DFT results

HSE03 run on InGaAl2As2Sb2 (Pm, No. 6), (001)-plane biaxial strain: +1.2% finished: calculated band gap = 0.0 eV
HSE06@PBE run on GeSi3O8 (C2/m, No. 12) finished: calculated band gap = 6.1 eV
GW (G0W0 from PBE) run on Ba2ZrSnO6 (Fm-3m, No. 225) finished: calculated band gap = 5.9 eV; vs expt.: BaZr0.5Sn0.5O3 (alloy, Pm-3m): band gap 4.2 eV (UV-vis diffuse reflectance at room temperature)
LDA run on alpha-quartz silica (P3_221, No. 154) finished: calculated band gap = 5.7 eV; vs expt.: band gap 9.0 eV (quartz, approximate)
HSE06@PBE run on HfGe2SiO8 (Pmmm, No. 47), ε_[001] = +1%, uniaxial finished: calculated band gap = 3.4 eV
RPBE run on PdAu4Cu3Sn4 (C2/m, No. 12), at 6 gigapascals finished: calculated band gap = 0.0 eV
HSE06@PBE run on MgY2Te4 (P-6m2, No. 187), (0001)-plane biaxial strain: +2%, cell clamped out of plane finished: calculated band gap = 2.0 eV
r2SCAN run on SnO2 (tin dioxide) (P4_2/nmc, No. 137) finished: calculated band gap = 1.7 eV; vs expt.: SnO2 (phase not stated): band gap 3.5 eV (before swift heavy ion irradiation)